Computed values

- tetragonal ZrTaSi (P4/nmm): r²SCAN lattice parameter a 3.828 angstrom, unit-cell parameter c 7.436 angstrom, mass per unit volume 9.150 g/cm3, nearest-neighbor distance averaged over all atoms 2.745 angstrom, mean interatomic distance between silicon and its 9 nearest neighbouring atoms 2.770 angstrom
- trigonal CdZn3S3Te (P3m1), uniaxially strained by -1.5% along [1-100]: HSE06 lattice parameter a 4.005 angstrom, unit-cell parameter c 13.32 angstrom, mass per unit volume 4.728 g/cm3, nearest-neighbor distance averaged over all atoms 2.409 angstrom, distance from sulfur to the closest atom in its first coordination shell 2.329 angstrom, longest S bond length in the first coordination shell 2.545 angstrom
- Ca2OsO6 (P-3): r²SCAN lattice parameter a 5.351 angstrom, unit-cell parameter c 4.238 angstrom, mass per unit volume 5.789 g/cm3, nearest-neighbor distance averaged over all atoms 1.958 angstrom, mean interatomic distance between calcium and its 6 nearest neighbouring atoms 2.409 angstrom
- trigonal In3NAs2 (P3m1): r²SCAN lattice parameter a 4.052 angstrom, unit-cell parameter c 10.07 angstrom, mass per unit volume 5.894 g/cm3, nearest-neighbor distance averaged over all atoms 2.405 angstrom
- orthorhombic AgIn2NiSb2 (F222): r²SCAN lattice parameter a 5.592 angstrom, unit-cell parameter b 9.345 angstrom, unit-cell parameter c 9.775 angstrom, mass per unit volume 8.319 g/cm3, nearest-neighbor distance averaged over all atoms 2.865 angstrom, mean interatomic distance between antimony and its 15 nearest neighbouring atoms 3.313 angstrom
- trigonal Cd3HgZn2S6 (P3m1): r²SCAN lattice parameter a 4.031 angstrom, unit-cell parameter c 20.00 angstrom, mass per unit volume 5.079 g/cm3, nearest-neighbor distance averaged over all atoms 2.438 angstrom
- monoclinic Pb2Ti3O8 (C2/m), ε_biax = +1.5% in the (010) plane: r²SCAN lattice parameter a 12.60 angstrom, unit-cell parameter b 5.959 angstrom, unit-cell parameter c 5.222 angstrom, mass per unit volume 6.175 g/cm3, nearest-neighbor distance averaged over all atoms 2.001 angstrom, distance from lead to the closest atom in its first coordination shell 2.279 angstrom
- HfSe2 (R-3m): HSE06+D3 lattice parameter a 3.737 angstrom, unit-cell parameter c 19.47 angstrom, mass per unit volume 7.118 g/cm3, nearest-neighbor distance averaged over all atoms 2.660 angstrom, distance from selenium to the closest atom in its first coordination shell 2.660 angstrom, longest Se bond length in the first coordination shell 2.660 angstrom [measured: HfSe2 (P-3m1): density 7.46 g/cm³]
- HfSnPt3Se10 (P3m1), at 1.5 GPa: r2SCAN+D3(BJ) lattice parameter a 3.737 angstrom, mass per unit volume 8.438 g/cm3, nearest-neighbor distance averaged over all atoms 2.574 angstrom, ⟨d_NN⟩ (Hf site, 6-fold coordination) 2.661 angstrom
- CsI2 (C2/m), +2% biaxial strain in the (100) plane: r²SCAN lattice parameter a 7.394 angstrom, unit-cell parameter b 7.521 angstrom, unit-cell parameter c 13.09 angstrom, mass per unit volume 3.730 g/cm3, nearest-neighbor distance averaged over all atoms 3.341 angstrom, distance from cesium to the closest atom in its first coordination shell 3.839 angstrom
- Sr4SnTe5 (I4/mmm), -1.5% uniaxial strain along [001]: r²SCAN lattice parameter a 4.705 angstrom, unit-cell parameter c 32.82 angstrom, mass per unit volume 5.062 g/cm3, nearest-neighbor distance averaged over all atoms 3.263 angstrom, distance from tin to the closest atom in its first coordination shell 3.215 angstrom, longest Sn bond length in the first coordination shell 3.327 angstrom
- ilmenite-type sodium niobate, ε_biax = +2% in the (0001) plane: r²SCAN lattice parameter a 5.449 angstrom, unit-cell parameter c 15.36 angstrom, mass per unit volume 4.135 g/cm3, nearest-neighbor distance averaged over all atoms 1.996 angstrom, distance from oxygen to the closest atom in its first coordination shell 1.897 angstrom, longest O bond length in the first coordination shell 1.897 angstrom [measured: unstrained NaNbO3 (R-3): a = 5.343, c = 15.649 Å (time-of-flight powder neutron diffraction); unstrained NaNbO3 (lueshite, Pbcm): density 4.44 g/cm³]
- trigonal GaAlNAs (P3m1), at 3 GPa: r²SCAN lattice parameter a 3.544 angstrom, unit-cell parameter c 5.909 angstrom, mass per unit volume 4.796 g/cm3, nearest-neighbor distance averaged over all atoms 2.043 angstrom, distance from aluminum to the closest atom in its first coordination shell 1.867 angstrom, longest Al bond length in the first coordination shell 1.867 angstrom
- rhombohedral KRhF6 (R-3), at 20 GPa: r²SCAN lattice parameter a 6.696 angstrom, unit-cell parameter c 6.430 angstrom, mass per unit volume 5.107 g/cm3, nearest-neighbor distance averaged over all atoms 1.928 angstrom, distance from rhodium to the closest atom in its first coordination shell 1.844 angstrom, longest Rh bond length in the first coordination shell 1.844 angstrom [measured: KRhF6 (R-3) at ambient pressure: a = 7.46 Å (powder XRD)]
- tetragonal Pt2CuAl3 (P4/mmm): r²SCAN lattice parameter a 3.110 angstrom, unit-cell parameter c 8.658 angstrom, mass per unit volume 10.60 g/cm3, nearest-neighbor distance averaged over all atoms 2.622 angstrom, mean interatomic distance between platinum and its 14 nearest neighbouring atoms 2.815 angstrom
- tetragonal KCuO (I4/mmm), ε_biax = +3% in the (001) plane: HSE06 lattice parameter a 9.641 angstrom, unit-cell parameter c 5.403 angstrom, mass per unit volume 3.139 g/cm3, nearest-neighbor distance averaged over all atoms 2.137 angstrom, distance from copper to the closest atom in its first coordination shell 1.837 angstrom, longest Cu bond length in the first coordination shell 1.837 angstrom [measured: unstrained KCuO (I4/mmm): a = 9.35, c = 5.44 Å (diffraction); unstrained KCuO (KAgO type, I-4m2): density 3.27 g/cm³ (directly measured density)]